Calculated properties

| Compound | Symmetry | Case | Method | Computed E_gap [eV] | measured |
|---|---|---|---|---|---|
| Bi2Pd | C2/m | - | HSE06 | 0.0 | Bi2Pd (β, I4/mmm): band gap 0 eV (a metal, no gap) |
| AgHfNbO5 | C2/c | - | PBEsol | 2.3 | - |
| tripotassium phosphide (K3P) | P6_3/mmc | under biaxial strain of +2.4% in the (0001) plane | vdW-DF-cx | 0.3 | - |
| vacancy-ordered double perovskite cesium hexabromozirconate | Fm-3m | in the Rb2ZrBr6 lattice | r2SCAN+D3(BJ) | 3.1 | Cs2ZrBr6 (Fm-3m): optical gap 3.76 eV (nanostructure, UV-visible absorption onset) |
| Ga5Al2P3Sb4 | R3m | under biaxial strain of +1.5% in the (0001) plane | PBEsol | 0.0 | - |
| Ti3S5Se | Cm | - | r2SCAN | 0.0 | - |
| CaIrCuZn | R3m | - | LDA | 0.0 | - |
| In4GaP2Sb3 | R3m | under biaxial strain of -1% in the (0001) plane | TM | 0.0 | - |